DFT results

Crystal & Symmetry & System & measured & Functional & Remark & Result \\
\hline
LiNbRuSi & #216 & - & - & SG4 & - & low-frequency dielectric constant 41.2 \\
Co6AgCu & C2/m & - & - & hybrid DFT (HSE06) & doubtful: the cell isn't fully relaxed & cell volume per atom 12.9 Å³ per atom \\
C$_6$H$_5$NO$_3$ & #11 & under 2 GPa pressure & C6H5NO3 (P21/m) at ambient pressure: volume 9.91 Å³/atom (125 K, diffraction) & PET-OMAD-S+D3(BJ) (machine-learned potential) & - & cell volume per atom 8.5 Å³ per atom \\
Ru$_2$Pd$_8$Ga & #12 & - & - & DFT (PBEsol) & - & formation energy from the elements -0.08 eV/atom \\